DFT results

1. Cu3N [P6322]: PET-OMat-S (machine-learned potential) volume per atom 11 Å^3/atom [expt.: Cu3N (Pm-3m): volume = 13.87 Å³/atom (diffraction)]
2. SrCd2F6 [P-31m]: GLLB-SC (remark: doubtful) directionally averaged hole effective mass (harmonic mean) 4.869 m0
3. BaMn2PAs [I4mm]: r2SCAN (remark: doubtful) volume per atom 20 Å^3/atom
4. Hf2PdPt3 [P4mm], on the lattice of Hf2PdAu3: WC D(E) averaged from about 0.2 eV below to about 0.2 eV above EF 0.564 states/eV per atom